NaO (P-62m) / PBE / atomic volume: 12.9 Å3/atom; vs lab value: volume 12.48 Å³/atom (diffraction)
hexagonal ScP (#194), (11-20) face, 3.7 Å film / PET-MAD-S 1.6 (machine-learned potential) / γ_surf: 1.13 J m-2
tetragonal Si2GeC (#115) / PBE / density of states within about 0.4 eV of the Fermi energy: 0.191 states/eV per atom
cubic MgIr2Si (#225), (110) face, 4.2 Å film / optB88-vdW / work function: 4.62 eV
orthorhombic ZrPbPBr (#31) / optB88-vdW / lowest zone-centre optic mode frequency (negative when imaginary): 33.95 cm⁻¹
monoclinic ordered Ga0.8Al0.2P0.6As0.4 (#8), neutral antisite P on the As sublattice (P_As), 30-atom cell / LDA / calculated largest spacing between adjacent energy levels near the Fermi level: 0.914 eV / calculated gap between the highest occupied and lowest unoccupied levels: 0.914 eV
hexagonal MnTe (#194), I replacing Te (I_Te), 1 in 16 / LDA / cell length a: 4.047 Å / lattice constant c: 5.235 Å / average bond length at the dopant site (6 nearest neighbors): 2.807 Å / relative variation of the volume per atom: 1.259 %
CuSnO2 (P4mm), sheet, 3 layers / LDA (remark: doubtful) / cleavage energy E_cl: 0.50 J m-2
orthorhombic ZrSiS (#67), Se replacing S (Se_S), under +1.6% of biaxial strain in the (110) plane, 1 in 8 / PBE (remark: doubtful: it includes the strain energy of another functional's geometry) / substitutional energy: 0.61 eV
orthorhombic BiCrS2Br2 (#25), 2D sheet, 1 layer / rev-vdW-DF2 / E_f: -0.65 eV per atom
rhombohedral GaFe3O6 (#146) / PBE (remark: doubtful: it includes the strain energy of another functional's geometry) / E_f: -1.24 eV per atom
rutile ZnF2 / r2SCAN / calculated largest spacing between adjacent energy levels near the Fermi level: 4.220 eV / calculated gap between the highest occupied and lowest unoccupied levels: 4.220 eV; vs lab value: band gap 7.0 eV
monoclinic IrNiGe2 (#11), (010) face, 5.4 Å film / PET-OMat-S (machine-learned potential) / γ_surf: 1.43 J m-2
orthorhombic VTaO4 (#22) / PBEsol / atomic volume: 12.1 Å3/atom
L10 NiFe (P4/mmm), (110) surface, 7.0 Å film / PBEsol / average nearest-neighbour interatomic distance: 2.431 Å / film thickness t from the outermost nuclear positions: 5.217 Å / shortest nearest-neighbor distance: 2.422 Å
cubic C (#227), (111) face, 16.4 Å film, hydrogen-capped / PBEsol / electron affinity (EA): 0.79 eV